| Formula | Symmetry | measured | Method | Remark | Result |
|---|---|---|---|---|---|
| ilmenite-type NiTiO$_3$ | - | saturation moment per atom = 0.446 μB (in a saturating field, 1.5 K, pulsed-field magnetisation) | r2SCAN+rVV10 | in its own antiferromagnetic order | magnetization M 0.00 μB/atom |
| matlockite-type SrClF | P4/nmm | - | rVV10 | - | formation energy from the elements -3.50 eV atom⁻¹ |
| Ba$_2$YGaTe$_5$ | Cmc2$_1$ | volume = 34.73 Å³/atom (153 K, diffraction) | PBE0 | - | atomic volume 36.1 Å3/atom |
| filled skutterudite PrRu₄P₁₂ | - | - | AM05 | - | atomic volume 15.1 Å3/atom |